* NiSrTeO$_{6}$ (P312), +3.6% biaxial strain in (0001), no Poisson relaxation: PBEsol (remark: doubtful) mean electronic relative permittivity 5.806, long-wavelength refractive index (mean over directions) 2.410
* GaSb (R-3m), +2% uniaxial strain along [0001]: HSE06 calculated smallest direct gap 0.466 eV; vs expt.: unstrained GaSb (zincblende, F-43m): band gap = 0.81 eV (4 K)
* Zn$_{2}$Cd$_{2}$STe$_{3}$ (Amm2): HSE06 calculated band gap 1.2 eV
* Ga5P2As2Sb (R3m): GFN1-xTB (tight binding) volume 24 Å³/atom
* PbCd$_{2}$S$_{2}$Te (Imm2): HISS (remark: without LO-TO splitting) top optical phonon 297 cm-1
* HfSr$_{2}$O$_{3}$F$_{2}$ (P4/nmm): SevenNet-l3i5 (machine-learned potential) (remark: without LO-TO splitting) top optical phonon 719 cm-1
* Mg$_{4}$GeS$_{5}$ (I4): r²SCAN energy of formation -1.4 eV/atom
* Cs$_{2}$GeCl$_{5}$Br (I4mm), +0.8% [110] uniaxial strain: HSE06 (remark: without LO-TO splitting) top optical phonon 306 cm-1